DFT results

r²SCAN run on Rh₃Co₇ (Amm2, #38) finished: atomic volume = 11.9 Å3/atom
GGA-PBEsol run on FeCoSi (Pnma, #62) finished: atomic volume = 10.5 Å3/atom
WC run on ordered Ba₀.₅Ca₁.₅ZnNSb (Pm, #6) finished: calculated band-gap energy = 0.25 eV
GGA-PBEsol run on Hf2BN (P21/m) finished: atomic volume = 12.0 Å3/atom
vdW-DF3-opt2 run on Hf₄Zr₃ScAl₁₂ (P1, #1) (remark: doubtful: it includes the strain energy of another functional's geometry) finished: formation energy = -0.44 eV/atom
r²SCAN run on PtN2 (Pa-3), Na substituting for Pt, 1 in 8 finished: lattice parameter a = 4.892 Å, ⟨dNN⟩ (dopant site, 6-fold coordination) = 2.255 Å, volumetric strain based on volume per atom = 3.995 %
r2SCAN+SOC run on ordered Cd₀.₁₂₅Zn₀.₈₇₅Se₀.₂₅Te₀.₇₅ (Pmm2, #25), neutral interstitial Cu atom (Cuᵢ), 32-atom cell, from the pure elements (remark: doubtful: it includes the strain energy of another functional's geometry) finished: formation enthalpy = 2.41 eV
HSEsol run on Mn₄FeNi₅ (C2/m, #12), (100)-oriented surface, 11.5 Å film (remark: doubtful: it includes the strain energy of another functional's geometry) finished: specific surface energy = 2.09 J/m²
MACE-MPA-0 (machine-learned potential) run on scandium digermanide (ScGe₂) (Cmcm, #63), (001)-oriented surface, 7.6 Å film finished: specific surface energy = 1.11 J/m²
DD-r2SCANH run on MgAl2GeO6 (C2/c), Ag substituting for Mg, 1 in 4 (remark: doubtful) finished: calculated max. energy gap near EF = 3.537 eV
BEEF-vdW run on Cu₂NiSnO₄ (P2/m, #10) finished: calculated max. energy gap near EF = 0.471 eV, calculated ε(lowest unoccupied) − ε(highest occupied) = 0.471 eV
DFT-LDA run on Au₂In (Cmc2₁, #36), Cd at the In position (Cd_In), 1 in 12 finished: electronic DOS in a window of about ±0.4 eV centered on the Fermi energy = 0.298 states/eV per atom
HSE run on MgGaAlSe2Te2 (C2) finished: average bond length from Te to its 3 closest atoms = 2.675 Å
r2SCAN+D3(BJ) run on Sn2TiO4 (P42/mbc), Ir substituting for Sn, 1 in 8 finished: calculated max. energy gap near EF = 0.906 eV, calculated ε(lowest unoccupied) − ε(highest occupied) = 0.906 eV [experiment: Sn2TiO4 (P42/mbc): optical gap 1.5 eV (roughly, the onset of the photovoltage, at an unstated temperature, by surface photovoltage spectroscopy, on a powder)]
TM run on CoRe2O8 (P-3) finished: electronic DOS in a window of about ±0.4 eV centered on the Fermi energy = 0.219 states/eV per atom, spin polarisation of the electronic states near the Fermi level = -99.95 %, maximum local spin moment = 2.623 μB
GGA-PBEsol run on V₄Cr₂Mn₃ (P3̄m1, #164), (101̄0)-oriented surface, 13.9 Å film finished: specific surface energy = 3.62 J/m²
HSE run on Sr₂HfPbO₆ (P2₁/c, #14), (010)-oriented surface, 8.8 Å film finished: electron affinity χ = 3.87 eV
TM run on AgZn2Ga (R3m) finished: electronic DOS in a window of about ±0.2 eV centered on the Fermi energy = 0.277 states/eV per atom, mean Fermi speed = 9.885 10⁵ m/s
GGA-PBEsol run on CmO2 (Fm-3m), Ta substituting for Cm, 1 in 8 (remark: doubtful) finished: substitution energy = -0.40 eV
HSE run on InGa2Sn (P4/nmm), (100) surface, 4.9 Å film finished: calculated band-gap energy = 0.00 eV
PET-OMat-S (machine-learned potential) run on Ni₂MoGe₃ (Pmc2₁, #26), (110)-oriented surface, 9.8 Å film finished: specific surface energy = 1.56 J/m²
r²SCAN run on Cu₆ZnAl (P6̄m2, #187) finished: electronic DOS in a window of about ±0.4 eV centered on the Fermi energy = 0.281 states/eV per atom
HSE run on ε-FeSi-type nickel monosilicide, Bi at the Si position (Bi_Si), 1 in 16 finished: electronic DOS in a window of about ±0.4 eV centered on the Fermi energy = 0.228 states/eV per atom
GGA-PBEsol run on BaMnAs2O8 (C2/m) (remark: not the ground state; doubtful) finished: orientationally averaged effective hole mass (harmonic average) = 2.565 m_0
HSE run on Rb₂PdF₂Cl₂ (Cmmm, #65) finished: calculated ε(lowest unoccupied) − ε(highest occupied) = 3.342 eV
r²SCAN run on Ti5Cu2Al3 (P-1), neutral Cu-on-Ti antisite (next to 8 Al and 4 Ti), 30-atom cell finished: electronic DOS in a window of about ±0.4 eV centered on the Fermi energy = 0.837 states/eV per atom
TM run on Ga₆Al₂N₃As₅ (P1, #1), P at the N position (P_N) (site 2 of 3), 1 in 6 finished: calculated ε(lowest unoccupied) − ε(highest occupied) = 0.000 eV
rVV10 run on diindium tritelluride (In₂Te₃) (P1, #1), Sn at the In position (Sn_In) (4-fold site), 1 in 14 finished: substitution energy = 0.20 eV
HSE run on V₅BGe₃ (P6₃/mcm, #193), Ti at the vanadium position (Ti_V) (8-fold site), 1 in 20 finished: substitution energy = -0.33 eV
r2SCAN+rVV10 run on NiCu₂Al (I4̄m2, #119), (100)-oriented surface, 3.6 Å film finished: electronic DOS in a window of about ±0.2 eV centered on the Fermi energy = 0.534 states/eV per atom
r²SCAN run on LiHfPtAl (F4̄3m, #216), neutral vacant Pt site (Va_Pt), 32-atom cell finished: average outward displacement of the defect's nearest neighbors = -0.092 Å, maximum host-atom displacement = 0.167 Å
r²SCAN run on YbScBi₄O₈I₂ (I4/mmm, #139) finished: electronic DOS in a window of about ±0.4 eV centered on the Fermi energy = 0.335 states/eV per atom, ΔH_mix relative to YbBi₂O₄I (P4/mmm) and ScBi₂O₄I (P4/mmm) = -11.01 meV per atom